Calculations on Li2RhSi2 [I4/mmm, No. 139] with r2SCAN meta-GGA yield an E_form of -0.15 eV per atom.
With r2SCAN meta-GGA, we obtain for Ca6As [R-3m, No. 166] an E_form of -0.40 eV per atom.
As measured, Cs2O2 (Immm) has a formation enthalpy of -120.5 kcal/mol. Calculations on cesium peroxide (Cs2O2) [Immm, No. 71] with r²SCAN+rVV10 yield an E_form of -1.23 eV per atom.
With DFT (PBEsol), we obtain for CaTl2Pb [I4/mmm] an E_form of -0.30 eV per atom.
With DFT (PBEsol), we obtain for Rb2Nb4O5F2 [I4/mmm] an E_form of -2.45 eV per atom.
Calculations on TaSb [P-6m2, No. 187] with r2SCAN meta-GGA yield an E_form of 0.02 eV per atom.
With DFT (PBEsol), we obtain for Mg2PtAl [F-43m, No. 216] an E_form of -0.53 eV per atom.
Calculations on RbTl3(TeO3)2 [C2, No. 5] with r²SCAN+rVV10 yield an E_form of -1.17 eV per atom.
Experiment gives GeTe (R3m) a formation enthalpy of -7.8 kcal/mol (298 K). Calculations on germanium monotelluride (GeTe) [R-3m, No. 166] with r²SCAN+rVV10 yield an E_form of -0.03 eV per atom.
With r2SCAN meta-GGA, we obtain for LiThSb [I4/mmm, No. 139] an E_form of -0.80 eV per atom.
In experiments on ErGa3 (Pm-3m), the formation enthalpy is -206.4 kJ/mol (high-temperature direct synthesis calorimetry). Calculations on ErGa3 [Pm-3m] with r2SCAN meta-GGA yield an E_form of -0.54 eV per atom.
With r²SCAN+rVV10, we obtain for ThReAl [Imm2] an E_form of -0.29 eV per atom.
With r²SCAN+rVV10, we obtain for ZnSnSb2 [I-42d] an E_form of -0.08 eV per atom.
Calculations on Ar2BiScF6 [Fm-3m, No. 225] with r2SCAN meta-GGA yield an E_form of -2.67 eV per atom.
With r2SCAN meta-GGA, we obtain for VCoB [Pnma, No. 62] an E_form of -0.51 eV per atom.
Calculations on Hf(SO4)2·4H2O [Fddd, No. 70] with r²SCAN+rVV10 yield an E_form of -1.60 eV per atom.
With r2SCAN meta-GGA, we obtain for Li3Al2Nb3O12 [R-3, No. 148] an E_form of -2.85 eV per atom.
Calculations on Cs2ZrSe3 [Cmcm, No. 63] with r²SCAN+rVV10 yield an E_form of -1.64 eV per atom.
With DFT (PBEsol), we obtain for Sr2(CO3)(SeO3) [P2_1/m, No. 11] an E_form of -2.15 eV per atom.
With DFT (PBEsol), we obtain for Li3Sn [Fm-3m] an E_form of -0.41 eV per atom.
With DFT (PBEsol), we obtain for LiCuSb [F-43m, No. 216] an E_form of -0.31 eV per atom.
With r²SCAN+rVV10, we obtain for AgYTe2 [P3m1] an E_form of -1.05 eV per atom.
With r²SCAN+rVV10, we obtain for CsSb3Te2 [P-3m1, No. 164] an E_form of -0.33 eV per atom.
With r²SCAN+rVV10, we obtain for Nd2SbTe3 [P42/nmc] an E_form of -1.46 eV per atom.